Simulation summary

[PBE+D3(BJ)] orthorhombic Ge₂O₈SiSn in Imm2, No. 44: computed minimum direct energy gap = 1.769 eV
[HSE03] orthorhombic ordered Ge₀.₄Si₀.₆ in Imm2, No. 44, uniaxial [001] strain of +1%: computed minimum direct energy gap = 0.871 eV
[r²SCANh] Ba2TiSnO6 in P4/mmm: computed minimum direct energy gap = 3.283 eV
[HSEsol] germanium-I: computed minimum direct energy gap = 0.718 eV
[r2SCAN meta-GGA] orthorhombic indium orthotantalate in Cmmm, No. 65: computed minimum direct energy gap = 2.913 eV
[HSE06@PBE] low cristobalite (silicon dioxide), uniaxial [001] strain of +2%: computed minimum direct energy gap = 7.378 eV [experiment: unstrained SiO2 (P42/mnm): optical gap = 8.75 eV (single crystal, 290 K, optical absorption threshold)]
[DFT (PBE)] monoclinic ordered Hf₀.₅Ti₀.₅O₂ in Pc, No. 7, fixed HfZrO₄ cell: computed minimum direct energy gap = 2.823 eV
[HSE06@PBE] trirutile zinc tantalate: computed minimum direct energy gap = 4.707 eV [experiment: ZnTa2O6 (Pbcn): band gap = 4.36 eV]